formula  symmetry  case  theory  result  measured
Ir₄Cu₃  No. 146  -  CHGNet 0.3.0 (machine-learned potential)  lowest zone-center optical phonon frequency (negative if imaginary) 30.58 1/cm  -
BaSrMgAs2  Cmc21  at 1 GPa  GLLB-SC  calculated bandgap energy 2.1 eV  -
Fe₆CoNi₃  No. 38  -  DFT-LDA  DOS near E_F (about ±0.4 eV) 1.345 states/eV per atom; degree of spin polarisation around E_F 13.37 %; highest spin magnetic moment among all atomic sites 2.238 Bohr magnetons  -
Cu₂TeI₅Br  No. 1  -  vdW-DF2  formation energy -0.5 eV atom⁻¹  -
ordered NaLaS₀.₅Se₁.₅  No. 156  -  OFR2  V/N 27 Å3/atom  -
SnCdTe₂  No. 156  at the lattice parameters of SnZnTe₂  EV93  calculated bandgap energy 0.0 eV  -
SnO2  P1  -  DFT (PBEsol)  V/N 27 Å3/atom  SnO2 (P42/mnm): volume = 11.92 Å³/atom (diffraction)
Li₂HfZn₂In  No. 139  -  DFT (PBEsol)  V/N 16 Å3/atom  -
TiIr2In  I4/mmm  on the lattice of HfIr2In  HISS  DOS near E_F (about ±0.2 eV) 0.218 states/eV per atom; mean Fermi speed 8.716 10⁵ m/s  -
CaYCuAl  No. 216  -  HSE06 hybrid DFT  formation energy -0.2 eV atom⁻¹  -
KNa2As  Fm-3m  -  PBEsol+D3(BJ)  V/N 23 Å3/atom  -
ordered BCl₁.₅I₁.₅  No. 6  -  DFT-LDA  electron band mass 2.91 m_0  -
Cs₂ThPbSeS₃  No. 6  -  r2SCAN meta-GGA  electron band mass 0.68 m_0  -
MgGa₂SiN₄  No. 121  -  HSE06 hybrid DFT  calculated minimum direct band gap 4.375 eV  -
stannic sulfide (SnS₂)  No. 227  -1.2% uniaxial strain parallel to [001]  DFT-LDA  energy difference ΔE with respect to the unstrained lattice 0.545 meV atom⁻¹; axial stress under uniaxial loading (tensile positive) -0.644 GPa  -
PbSiGe₆  No. 82  +1% (001) biaxial strain  r2SCAN meta-GGA  calculated bandgap energy 0.0 eV  -